DFT results

triclinic CoGeS4 (P1, No. 1) | r2SCAN+rVV10 (remark: the magnetic order is undecided) | site magnetic moment (max.): 2.31 μB | saturation magnetic polarisation Js: 0.02 T | absolute value of the spin polarization at EF: 82 %
γ′-Ni4N | r2SCAN | site magnetic moment (max.): 1.00 μB | saturation magnetic polarisation Js: 0.19 T | absolute value of the spin polarization at EF: 42 % | energy of the lowest non-ferromagnetic order relative to the ferromagnetic state: -21.4 meV per magnetic atom
orthorhombic Ca2TiF6 (calcium titanium fluoride) (Immm, No. 71) | r2SCAN+U (remark: the magnetic order is undecided) | site magnetic moment (max.): 1.49 μB | saturation magnetic polarisation Js: 0.20 T | energy of the lowest non-ferromagnetic order relative to the ferromagnetic state: 0.0 meV per magnetic atom
tetragonal Bi6Mn2CrCa15N6 (P4/mmm, No. 123) | r2SCAN+rVV10 | site magnetic moment (max.): 3.64 μB | saturation magnetic polarisation Js: 0.00 T | absolute value of the spin polarization at EF: 0.00 % | energy of the lowest non-ferromagnetic order relative to the ferromagnetic state: -39 meV per magnetic atom
orthorhombic MnNb2N3 (manganese niobium nitride) (Pca21, No. 29) | r2SCAN | site magnetic moment (max.): 3.38 μB | saturation magnetic polarisation Js: 0.00 T | absolute value of the spin polarization at EF: 0.00 % | energy of the lowest non-ferromagnetic order relative to the ferromagnetic state: -158 meV per magnetic atom
monoclinic NiTi2NbN5 (nickel titanium niobium nitride) (C2/m, No. 12) | r2SCAN | site magnetic moment (max.): 1.44 μB | saturation magnetic polarisation Js: 0.00 T | absolute value of the spin polarization at EF: 0.00 % | energy of the lowest non-ferromagnetic order relative to the ferromagnetic state: -14.3 meV per magnetic atom
ZnVO3 (C2/c) | r2SCAN+U (remark: the magnetic order is undecided) | site magnetic moment (max.): 0.82 μB | saturation magnetic polarisation Js: 0.22 T | energy of the lowest non-ferromagnetic order relative to the ferromagnetic state: 1 meV per magnetic atom
RbFeO2 (Pna21) | r2SCAN+U | site magnetic moment (max.): 3.67 μB | saturation magnetic polarisation Js: 0.00 T | energy of the lowest non-ferromagnetic order relative to the ferromagnetic state: -333 meV per magnetic atom; vs measured: RbFeO2 (Pbca): ordered moment = 3.925 μB (for Fe, neutron powder diffraction)
Ca5As3 (P63/mcm) | r2SCAN+rVV10 (remark: the magnetic order is undecided) | site magnetic moment (max.): 0.06 μB | saturation magnetic polarisation Js: 0.05 T | absolute value of the spin polarization at EF: 3 %
tetragonal Cu9Co8Se16 (copper cobalt selenide) (I-42m, No. 121) | r2SCAN (remark: the magnetic order is undecided) | site magnetic moment (max.): 2.28 μB | saturation magnetic polarisation Js: 0.12 T | absolute value of the spin polarization at EF: 27 % | energy of the lowest non-ferromagnetic order relative to the ferromagnetic state: -136 meV per magnetic atom
tetragonal Ti3Ni5B2 (titanium nickel boride) (P4/mbm, No. 127) | r2SCAN | site magnetic moment (max.): 0.37 μB | saturation magnetic polarisation Js: 0.28 T | absolute value of the spin polarization at EF: 29 % | energy of the lowest non-ferromagnetic order relative to the ferromagnetic state: 6 meV per magnetic atom
monoclinic Fe3O4 (iron oxide) (C2/m, No. 12) | r2SCAN+U | site magnetic moment (max.): 3.98 μB | saturation magnetic polarisation Js: 0.08 T | energy of the lowest non-ferromagnetic order relative to the ferromagnetic state: -166 meV per magnetic atom; vs measured: Fe3O4 (Fd-3m): ordered moment = 3.7 μB (powder, for Fe, 298 K, B (octahedral) site, room temperature uncertain); Fe3O4 (inverse spinel, Fd-3m): saturation magnetisation = 0.603 T (saturation)
monoclinic intermetallic Fe2Ga3Al5 (Cm, No. 8) | r2SCAN | site magnetic moment (max.): 1.37 μB | saturation magnetic polarisation Js: 0.00 T | absolute value of the spin polarization at EF: 0.00 % | energy of the lowest non-ferromagnetic order relative to the ferromagnetic state: -10 meV per magnetic atom
monoclinic MnCaSiO5 (C2/c, No. 15) | r2SCAN | site magnetic moment (max.): 2.34 μB | saturation magnetic polarisation Js: 0.00 T | energy of the lowest non-ferromagnetic order relative to the ferromagnetic state: -48.2 meV per magnetic atom
tetragonal InScLaBaKN4 (P4/nmm, No. 129) | r2SCAN (remark: the magnetic order is undecided) | site magnetic moment (max.): 0.08 μB | saturation magnetic polarisation Js: 0.02 T | absolute value of the spin polarization at EF: 60 % | energy of the lowest non-ferromagnetic order relative to the ferromagnetic state: -0.1 meV per magnetic atom
CsWTcO5F (Imma) | r2SCAN+U | site magnetic moment (max.): 1.56 μB | saturation magnetic polarisation Js: 0.00 T | energy of the lowest non-ferromagnetic order relative to the ferromagnetic state: -23 meV per magnetic atom